Calculated properties

Compound & Space group & Case & Functional & Result & measured \\
\hline
RuNb$_4$ & C2/m & - & r2SCAN & volume 17.0 Å³/atom & - \\
CuAu-ordered CuInTe2 & P-4m2 & - & r²SCAN+rVV10 & volume 29.8 Å³/atom & CuInTe2 (I-42d): volume 29.33 Å³/atom (diffraction) \\
Ni$_{12}$Nd$_2$P$_7$ & P$\bar{6}$ & (21$\bar{3}$1) slab, spin polarisation off & r2SCAN & surface energy 1.43 J/m2 & - \\
Mg$_3$Si$_2$Se$_6$ & P$\bar{3}$1c & - & r²SCAN+rVV10 & net moment 0.00 μB/atom & - \\